Computed values

Within LAK, palladium (Pd) (under biaxial strain of -0.75% in the (111) plane) is found to have a density of states N(E) averaged over approximately EF ± 0.2 eV of 2.314 states/eV per atom, a mean magnitude of the group velocity on the Fermi surface of 2.610 10⁵ m/s, an E_strain of 0.981 meV/atom and an average in-plane stress (σxx + σyy)/2 (tensile > 0) of -1.429 GPa. Within GGA-PBEsol, Pt3AlNi4 in Pmm2 is found to have a density of states N(E) averaged over approximately EF ± 0.2 eV of 1.281 states/eV per atom, a degree of spin polarisation around EF of -59.51 %, a polycrystalline shear modulus in the Voigt-Reuss-Hill approximation of 77.49 GPa, an E_VRH of 208.9 GPa, a maximum atom-resolved spin moment of 0.731 μ_B and a VRH Poisson's ratio of 0.348. CaMnIrGe2 in I-4m2 was studied in HISS, where its density of states N(E) averaged over approximately EF ± 0.2 eV equals 0.321 states/eV per atom, its degree of spin polarisation around EF equals 18.29 % and its maximum atom-resolved spin moment equals 4.014 μ_B. Within GGA-PBEsol, Zr4AsSe5 in C2/m (-1.2% biaxial strain in the (001) plane) is found to have a density of states N(E) averaged over approximately EF ± 0.2 eV of 0.380 states/eV per atom, an E_strain of 3.085 meV/atom and an average in-plane stress (σxx + σyy)/2 (tensile > 0) of -1.841 GPa. Within GGA-PBEsol, Ni5Co2Sn in I4/mmm (under 5 GPa) is found to have a density of states N(E) averaged over approximately EF ± 0.2 eV of 0.997 states/eV per atom, a degree of spin polarisation around EF of -50.06 % and a maximum atom-resolved spin moment of 1.679 μ_B. manganese tetraboride (MnB4) in Pnnm was studied in r²SCAN+rVV10, where its density of states N(E) averaged over approximately EF ± 0.2 eV equals 0.112 states/eV per atom, its degree of spin polarisation around EF equals -21.01 % and its maximum atom-resolved spin moment equals 0.705 μ_B. In the lab, NiAl (Pm-3m) shows a shear modulus of 71.5 GPa (polycrystal, 295 K), a Young's modulus of 190 GPa and a Poisson's ratio of 0.313 (polycrystal, 295 K). B2 nickel monoaluminide in Pm-3m was studied in optB88-vdW, where its density of states N(E) averaged over approximately EF ± 0.2 eV equals 0.414 states/eV per atom, its mean magnitude of the group velocity on the Fermi surface equals 7.443 10⁵ m/s, its polycrystalline shear modulus in the Voigt-Reuss-Hill approximation equals 67.82 GPa, its E_VRH equals 178.1 GPa, its energy per atom referenced to the CuPt-type structure equals -235.0 meV/atom and its VRH Poisson's ratio equals 0.313. When unstrained Mn2N (orthorhombic, Pbcn) is measured, the ordered moment is 1.6 μB (for Mn, 120 K). dimanganese nitride (Mn2N) in Pnnm ((001)-plane biaxial strain: +2%, cell clamped out of plane) was studied in MS0, where its density of states N(E) averaged over approximately EF ± 0.2 eV equals 0.420 states/eV per atom, its degree of spin polarisation around EF equals 10.77 %, its maximum atom-resolved spin moment equals 2.546 μ_B, its E_strain equals 8.577 meV/atom and its average in-plane stress (σxx + σyy)/2 (tensile > 0) equals 9.447 GPa. Within MGGAC, V3Cr3Sb2 in R32 (remark: doubtful: a missing or small moment may come from starting with too little spin, or none) is found to have a density of states N(E) averaged over approximately EF ± 0.2 eV of 0.769 states/eV per atom. CsCoS2 in Immm (under biaxial strain of -2.25% in the (100) plane) was studied in GGA-PBEsol, where its density of states N(E) averaged over approximately EF ± 0.2 eV equals 0.712 states/eV per atom, its degree of spin polarisation around EF equals -32.59 %, its maximum atom-resolved spin moment equals 0.470 μ_B, its E_strain equals 4.204 meV/atom and its average in-plane stress (σxx + σyy)/2 (tensile > 0) equals -1.058 GPa. Within r²SCAN, GaSe in P63/mmc is found to have a density of states N(E) averaged over approximately EF ± 0.2 eV of 0.347 states/eV per atom, a mean magnitude of the group velocity on the Fermi surface of 7.293 10⁵ m/s and an E − E(I4/mmm) of 94.54 meV/atom. Within DFT-LDA, WC-type niobium mononitride ([0001], [11-20] shear strain component = +4.5%) is found to have a density of states N(E) averaged over approximately EF ± 0.2 eV of 0.137 states/eV per atom, an E_strain of 16.16 meV/atom and a shear component of the stress tensor of 10.87 GPa.